Computed values

AlFe2Mn in Fm-3m, zinc substituting for manganese (Zn_Mn), site fraction 1/8
functional: PBEsol
remark: not the ground state
density of states within about 0.4 eV of the Fermi energy: 1.111 states/eV per atom
largest atomic spin magnetic moment: 2.151 Bohr magnetons

Ni4Rh5(101) surface in I4/mmm, film thickness 13.2 Å
functional: HISS
theoretical Eg: 0.0 eV

AlPtMnTi(110) surface in F-43m, film thickness 8.5 Å
functional: HSE06
CBM depth below vacuum: 4.3 eV

ZnAg2Ca3 in Cmmm
functional: HSE06
density of states within about 0.2 eV of the Fermi energy: 0.685 states/eV per atom

LaPd2GeSb in P4/nmm
functional: PBEsol
elastic constant C33: 165.8 GPa
elastic constant C44: 36.02 GPa
Voigt-Reuss-Hill Poisson ratio ν_VRH: 0.357
isotropic aggregate VP: 4.316 km s⁻¹
transverse sound velocity vt of the polycrystalline aggregate: 2.035 km s⁻¹
Debye temperature from elastic constants: 249.2 K

PuRh3 in Pm-3m
functional: SOGGA
density of states within about 0.2 eV of the Fermi energy: 4.400 states/eV per atom
mean Fermi speed: 1.008 10⁵ m/s

Tl2ScKI6 in R3, neutral copper at an interstitial site (Cu_i), 30-atom simulation cell
functional: r2SCAN+D3(BJ)-ATM
total magnetization of the cell: 1 Bohr magnetons
largest atomic spin magnetic moment: 0.298 Bohr magnetons

Mo2Ta2Si2BC5 in Cm, near pair
functional: r2SCAN
density of states within about 0.4 eV of the Fermi energy: 0.459 states/eV per atom

Ti4MoCo3 in P4/mmm
functional: HSE12
theoretical Eg: 0.0 eV

Zn4Au3PdBa2 in P-4m2
functional: HSE06
density of states within about 0.4 eV of the Fermi energy: 0.388 states/eV per atom

SnPd7 in Fm-3m, aluminum substituting for tin (Al_Sn), site fraction 1/4
functional: OFR2
energy of substitution: -0.5 eV

V11Ru in Immm
functional: r2SCAN
density of states within about 0.4 eV of the Fermi energy: 1.296 states/eV per atom

La4Al3GaO12 in P-1
functional: HSE06
atomic volume: 11 Å³ per atom

UBi2O6 in P-3m1, Sb substituting for Bi, 1 in 8
functional: PBEsol
energy of substitution: 0.3 eV

TiCuGe(001) surface in I4/mmm, film thickness 13.0 Å
functional: HSE06
density of states within about 0.2 eV of the Fermi energy: 0.389 states/eV per atom

RhKF6 in R-3m
functional: SevenNet-l3i5 (machine-learned potential)
lowest zone-center optical phonon frequency (negative if imaginary): -41.62 cm⁻¹

CuCo3La2As4 in P-4m2
functional: r2SCAN
a-axis lattice constant: 4.233 Å
unit-cell edge length c: 9.595 Å

orthorhombic calcium metagermanate perovskite, indium substituting for germanium (In_Ge), site fraction 1/8
functional: HSE06
theoretical width of the largest electronic gap close to EF: 4.017 eV
theoretical energy gap between occupied and unoccupied states: 0.000 eV

In4AlP5 in I-4m2, (100) surface, 6.1 Å film
functional: HSE06
theoretical Eg: 1.2 eV
measured: Al0.2In0.8P (P63mc): band gap = 1.8 eV (nanostructure, 300 K, broad cathodoluminescence peak assigned to the shell)

Al2W3Ti3C4 in P3m1, neutral vacancy on the tungsten sublattice (V_W) (site 2 of 3), 48-atom simulation cell
functional: HSE06
density of states within about 0.4 eV of the Fermi energy: 0.322 states/eV per atom

Pt9NbZr2 in P4/mmm
functional: SCAN
remark: doubtful: the average over energy may be far from the value at the Fermi level itself, and can even change the other way
density of states within about 0.4 eV of the Fermi energy: 0.601 states/eV per atom

WMoS3Se in P2/m
functional: rVV10
remark: doubtful
conduction-band effective mass: 0.63 m0

RuCuNiPt in Imm2
functional: r2SCAN
transverse sound velocity vt of the polycrystalline aggregate: 2.421 km s⁻¹
Debye temperature from elastic constants: 346.4 K

Al2IrTi in I-4m2
functional: vdW-DF-cx
remark: doubtful: it includes the strain energy of another functional's geometry
formation energy: -0.7 eV/atom

InAg2Sr2 in C2/c
functional: PBEsol
Debye temperature from elastic constants: 181.2 K

GaIn3P2As2 in Fmm2, neutral vacancy on the phosphorus sublattice (V_P), 32-atom simulation cell
functional: PBEsol
theoretical width of the largest electronic gap close to EF: 0.332 eV
theoretical energy gap between occupied and unoccupied states: 0.000 eV

Al6CuCo5 in Cmmm, neutral vacancy on the aluminum sublattice (V_Al) (next to 6 Al, 6 Co and 2 Cu), 36-atom simulation cell
functional: PBEsol
maximum host-atom displacement: 0.173 Å

RhLaMgGe2(100) surface in I-4m2, film thickness 12.5 Å
functional: r2SCAN+SOC
remark: doubtful: it includes the strain energy of another functional's geometry
surface energy: 1.4 J/m2

TlKS in P21/m
functional: SevenNet-0 (machine-learned potential)
atomic volume: 35 Å³ per atom

Au8In in C2/m, (100) surface, 4.3 Å film
functional: r2SCAN
work function Φ: 5.1 eV

YLaSi2 in Amm2
functional: LDA
atomic volume: 23 Å³ per atom

InCa3N3(0001) surface in P63/m, film thickness 5.0 Å
functional: LDA
theoretical Eg: 1.0 eV